formula; symmetry; case; functional; volume [Å³/atom]; observed
ZrB; Pnma; -; DFT (r2SCAN); 13.6; -
HfTaRe; Imma; -; DFT (r2SCAN); 18.4; -
Rb2Zn3GeP4; C222; -; r2SCAN+rVV10; 22.5; -
Zn2AlO2N; Cc; -; DFT (r2SCAN); 11.2; -
YTe2S; Cmcm; -; r2SCAN+rVV10; 26.7; -
Sc5Si6; Cmcm; -; DFT (r2SCAN); 17.7; -
ScTi4N; C2/c; -; DFT (r2SCAN); 16.1; -
gamma-Fe2WO6; -; -; r2SCAN+U+rVV10; 10.5; volume 10.59 Å³/atom (diffraction)
Tb4Bi3Te; I4/mmm; -; r2SCAN+rVV10; 30.6; -
NiZn15Sn16Sb32; P-4; no spin; HSEsol; 30.6; -
CrSn(PO4)2; P21/m; -; r2SCAN+U; 12.3; -
ordered Mg0.25Hg0.75S; P-43m; -; DFT (r2SCAN); 25.1; -
CeRhGa; Pnma; -; DFT (r2SCAN); 19.9; -
Bi8HgCd7Se20; P3m1; no spin; r2SCAN+rVV10; 26.2; -
Lu3SiC; Cmcm; -; DFT (r2SCAN); 19.8; -
Pd4Cu3Si; Fmmm; no spin; DFT (r2SCAN); 13.2; -